DFT results

* Ta5Mo in Cmmm, at 16 GPa: r2SCAN meta-GGA lattice parameter a 4.537 Å, b 13.63 Å, unit-cell parameter c 3.203 Å, density ρ 16.77 g/cc, average nearest-neighbor distance 2.746 Å
* monoclinic TiMo3Se5Te3 in Cm, #8: r²SCAN+D3(BJ) lattice parameter a 27.75 Å, b 3.335 Å, unit-cell parameter c 5.999 Å, density ρ 6.802 g/cc, average nearest-neighbor distance 2.579 Å, lattice parameter β (conventional cell) 101.8 degrees
* Co2Ag2Ir3 in Cm, +0.8% biaxial strain in the (001) plane: DFT (PBEsol) lattice parameter a 9.257 Å, b 2.714 Å, unit-cell parameter c 7.736 Å, density ρ 15.56 g/cc, average nearest-neighbor distance 2.547 Å, shortest bond length from Ir to its first coordination sphere 2.503 Å
* cubic Sc3SnO in Pm-3m, #221: r2SCAN meta-GGA lattice parameter a 4.434 Å, density ρ 5.136 g/cc, average nearest-neighbor distance 2.400 Å
* trigonal Zr2VS4Se2 in P3m1, #156, at 6 GPa: r²SCAN+D3(BJ) lattice parameter a 3.423 Å, unit-cell parameter c 17.67 Å, density ρ 4.812 g/cc, average nearest-neighbor distance 2.517 Å, shortest bond length from Zr to its first coordination sphere 2.523 Å, maximum first-shell bond length around zirconium 2.534 Å
* orthorhombic Fe3Pd2Ni in Imma, #74: DFT (PBEsol) lattice parameter a 3.654 Å, b 7.362 Å, unit-cell parameter c 11.09 Å, density ρ 9.778 g/cc, average nearest-neighbor distance 2.532 Å, shortest bond length from Fe to its first coordination sphere 2.487 Å
* hexagonal PdPtNi6 in P-6m2, #187, no spin: DFT (PBEsol) lattice parameter a 5.058 Å, unit-cell parameter c 4.158 Å, density ρ 11.78 g/cc, average nearest-neighbor distance 2.486 Å
* C6H4S4 in P21/c, at 4.5 GPa: r²SCAN+D3(BJ) lattice parameter a 12.93 Å, b 3.575 Å, unit-cell parameter c 17.10 Å, density ρ 2.151 g/cc, average nearest-neighbor distance 1.302 Å, shortest bond length from S to its first coordination sphere 1.728 Å
* tetragonal In2GeS4 in I-4m2, #119, at 4 GPa: r2SCAN meta-GGA lattice parameter a 5.294 Å, unit-cell parameter c 10.19 Å, density ρ 5.005 g/cc, average nearest-neighbor distance 2.544 Å, shortest bond length from Ge to its first coordination sphere 2.550 Å, maximum first-shell bond length around germanium 2.647 Å
* monoclinic Co10CuNi in Cm, #8: DFT (PBEsol) lattice parameter a 4.904 Å, b 7.948 Å, unit-cell parameter c 6.520 Å, density ρ 9.468 g/cc, average nearest-neighbor distance 2.429 Å, lattice parameter β (conventional cell) 100.9 degrees
* tetragonal CsZn4N2As in P4/mmm, #123: r2SCAN meta-GGA lattice parameter a 3.787 Å, unit-cell parameter c 9.776 Å, density ρ 5.889 g/cc, average nearest-neighbor distance 2.324 Å
* ThCr2Si2-type BaPd2As2: DFT (PBEsol) lattice parameter a 4.444 Å, unit-cell parameter c 10.43 Å, density ρ 8.065 g/cc, average nearest-neighbor distance 2.724 Å, shortest bond length from Ba to its first coordination sphere 3.423 Å, maximum first-shell bond length around barium 3.856 Å; vs experiment: a = 4.489, c = 10.322 Å (ThCr2Si2-type tetragonal, single crystal, 300 K, powder X-ray diffraction)